| formula | space group | system | functional | computed VBM–CBM gap [eV] | measured |
|---|---|---|---|---|---|
| frankdicksonite (barium difluoride) | - | - | HSE06@PBE | 8.9 | band gap = 10.59 eV |
| half-Heusler LiAlSi | - | at 10 GPa | hybrid DFT (HSE06) | 0.5 | - |
| rock-salt BaS | Fm-3m | - | PBEsol+D3(BJ) | 1.9 | optical gap = 3.88 eV (at an unstated temperature) |
| perovskite KMgF3 | Pm-3m | - | HSE03 | 9.3 | - |